w-BN, (10-10) face, 13.3 Å film by GGA-PBEsol => EA 2.7 eV [experiment: BN (cubic, F-43m): electron affinity = -0.3 eV]
B1 NaBr, (001) face, 12.1 Å film by HSE06@PBE => EA 2.0 eV [experiment: NaBr (Fm-3m): electron affinity = 0.4 eV (experimental parameter quoted from the review by Poole et al.)]